Compound & Space group & System & Method & Volume per atom [Å³/atom] & measured \\
\hline
K2NiF4-type Ba$_{2}$ZrO$_{4}$ & - & [110] axis strained uniaxially by +1.5% & rigid-ion Morse (force field) & 17.2 & unstrained Ba2ZrO4 (I4/mmm): volume 17.16 Å³/atom (diffraction) \\
rock-salt aluminium antimonide & Fm-3m & - & revTPSS & 23.0 & AlSb (F-43m): volume 28.86 Å³/atom (diffraction) \\